Compound & Symmetry & Method & Remark & Result & observed \\
\hline
α-P4S3 & - & r2SCAN0 & - & length of lattice vector a 10.711 Å; lattice constant b 9.829 Å; lattice constant c 14.408 Å & a = 10.456, b = 9.548, c = 13.625 Å (diffraction, on the paper's own axes) \\
pyrite-type SiAs2 & - & revPBE+D3 & - & atomic volume 17.6 Å^3/atom & volume 18.21 Å³/atom (diffraction) \\
MnPt & P4/mmm & RPBE & - & length of lattice vector a 2.840 Å; lattice constant c 3.734 Å & a = 2.827 Å (β1, primitive tetragonal, 50 at.% Pt, c/a = 1.298, X-ray diffraction) \\
wolframite InTaO4 & P2/c & r2SCAN0 & - & single-crystal elastic constant C33 340 GPa; single-crystal elastic constant C44 86.0 GPa; single-crystal elastic constant C66 83.2 GPa & - \\
Cr2FeO4 & Fd-3m, cubic & r2SCAN+rVV10 & - & single-crystal elastic constant C33 259 GPa; single-crystal elastic constant C44 79.2 GPa; single-crystal elastic constant C66 79.2 GPa & C44 116.7 GPa (chromite, single crystal, 298 K) \\
Ni3B & Pnma & GGA-PBEsol & - & E_f -0.30 eV atom⁻¹ & formation enthalpy -88.9 kJ/mol (orthorhombic, 298 K) \\
ZrSeS & P3m1 & LAK & - & E_f -1.65 eV atom⁻¹ & - \\
B2 HfCo & Pm-3m & GGA-PBEsol & - & atomic volume 15.1 Å^3/atom & volume 15.84 Å³/atom (diffraction) \\
RbInS2 & C2/c & revPBE & - & length of lattice vector a 11.496 Å; lattice constant b 11.495 Å; lattice constant c 16.171 Å; interaxial angle β 100.24 deg & a = 11.065, b = 11.064, c = 15.58 Å (single crystal, 153 K, single-crystal X-ray diffraction, on the paper's own axes) \\
terbium iron garnet (Fe5Tb3O12) & - & r2SCAN+D3 & 4f moments left out & net spin moment 0.25 μB/atom & saturation moment per atom 0.91 μB (garnet, 0 K) \\
PbBrF & P4/nmm, tetragonal & revTPSS & - & single-crystal elastic constant C33 42.5 GPa; single-crystal elastic constant C44 21.7 GPa; single-crystal elastic constant C66 30.8 GPa & - \\
rock-salt YbS & Fm-3m & MS2 & - & length of lattice vector a 5.507 Å & a = 5.68 Å \\
Al2NiY & Cmcm, orthorhombic & BEEF-vdW, with its ensemble's spread & - & E_f -0.65 eV atom⁻¹ & - \\
Ba4B11O20F & Cmc21, orthorhombic & BEEF-vdW & - & length of lattice vector a 19.110 Å; lattice constant b 10.885 Å; lattice constant c 8.751 Å & a = 18.811, b = 10.715, c = 8.603 Å (296 K, diffraction, on the paper's own axes) \\
Pd2MnSn & Fm-3m & GGA-PBE & - & net spin moment 1.05 μB/atom & saturation moment per atom 1.06 μB (L21, spontaneous magnetisation at 4.2 or 5 K) \\
polydymite (Ni3S4) & - & vdW-DF2 & - & net spin moment 0.00 μB/atom & - \\
Cu2CsI3 & Cmcm, orthorhombic & PBE+D3 & - & atomic volume 33.7 Å^3/atom & volume 34.94 Å³/atom (diffraction) \\
LaNi & Cmcm & PET-OMATPES (a learned potential that was trained on r2SCAN), at its own relaxed structure and not DFT's & - & E_f -0.28 eV atom⁻¹ & formation enthalpy -49.6 kJ/mol (CrB type) \\
Sn2ZnSr2OS6 & P-421m, tetragonal & LAK & - & atomic volume 25.6 Å^3/atom & - \\
half-Heusler SnPtTi & F-43m, cubic & r2SCANh & - & atomic volume 19.6 Å^3/atom & volume 19.48 Å³/atom (diffraction) \\
L21 SnVNi2 & - & revPBE+D3 & in its own antiferromagnetic order & net spin moment 0.00 μB/atom & - \\
type-II clathrate Na3Si17 & - & revPBE & - & E_f 0.00 eV atom⁻¹ & - \\
NaAsS2 & P21/c, monoclinic & HSE & - & computed direct gap Eg^dir 1.99 eV & band gap 2.23 eV \\
CuH & P63mc, hexagonal & r²SCAN & - & E_f 0.11 eV atom⁻¹ & formation enthalpy 5.1 kcal/mol (298 K) \\